Simulation summary

DFT-PBE gives SnSi4C5 (P3m1) a volume of 12 Å^3/atom.
PBE+D3(BJ) predicts that B1 LaP (biaxial ε_∥ = -3%, (001) plane) has a volume of 26 Å^3/atom. Experimentally, unstrained LaP (Fm-3m) has a volume of 27.34 Å³/atom (diffraction).
DFT-r2SCAN predicts that NbKO3 (C2/m) has a volume of 16 Å^3/atom. As measured, NbKO3 (P4mm) has a volume of 12.98 Å³/atom (diffraction).
DFT-r2SCAN gives rock-salt PbTe (Fm-3m) a volume of 35 Å^3/atom. In experiments on PbTe (Fm-3m), the volume is 33.36 Å³/atom (120 K, diffraction).
DFT-PBEsol predicts that Mo3NbC2N2 (P3m1) (-1.6% strain applied along the [11-20] axis) has a volume of 10 Å^3/atom.
DFT-PBEsol gives SnHfS2Se2 (C2) a volume of 29 Å^3/atom.
DFT-PBEsol gives ZrHfN (Cmmm) (at p = 4 GPa) a volume of 15 Å^3/atom.
SevenNet-0 (machine-learned potential) gives Zn9Cd (Amm2) (remark: doubtful: it relaxed to a cell whose proportions differ from the given one's by over 8%) a volume of 16 Å^3/atom.
rigid-ion Morse (force field) gives MgZnO2 (P3m1) (-1% biaxial strain in the (0001) plane) a volume of 12 Å^3/atom.
DFT-r2SCAN gives Ta2PbSrO6 (Fm-3m) a volume of 13 Å^3/atom.
PET-MAD-S 1.6 (machine-learned potential) predicts that In3Au2Pd (R3m) (biaxial ε_∥ = +1%, (0001) plane) has a volume of 22 Å^3/atom.
DFT-r2SCAN predicts that TlBiS2 (R-3m) (-3.6% uniaxial strain along [11-20]) has a volume of 27 Å^3/atom. Experiment gives unstrained TlBiS2 (R-3m) a volume of 26.59 Å³/atom (295 K, diffraction).
DFT-PBEsol predicts that Co3Ti3Ge2Si (P-62m) has a volume of 13 Å^3/atom.
DFT-PBEsol predicts that HgCdSSe (R3m) has a volume of 27 Å^3/atom.
PBE+D3(BJ) gives LiF2H (R-3m) (biaxial ε_∥ = -1%, (0001) plane) a volume of 8 Å^3/atom.
DFT-PBE predicts that KLiH2Te2 (Pm) (+1.6% uniaxial strain along [001]) has a volume of 29 Å^3/atom.